Simulation summary

1. hexagonal close-packed titanium: GFN1-xTB (tight binding) V/N 18.2 Å^3/atom; vs measured: volume 17.66 Å³/atom (diffraction)
2. cubic Rb2CaMgF6 (Fm-3m, No. 225), pressure: 4.5 GPa: r²SCAN V/N 14.4 Å^3/atom
3. cubic Rb3VSe4 (I-43m, No. 217): rVV10 V/N 34.1 Å^3/atom
4. tetragonal CuScS2 (I-42d, No. 122): PET-OMAD-S+D3(BJ) (machine-learned potential) V/N 19.6 Å^3/atom; vs measured: CuScS2 (P3m1): volume 18.40 Å³/atom (diffraction)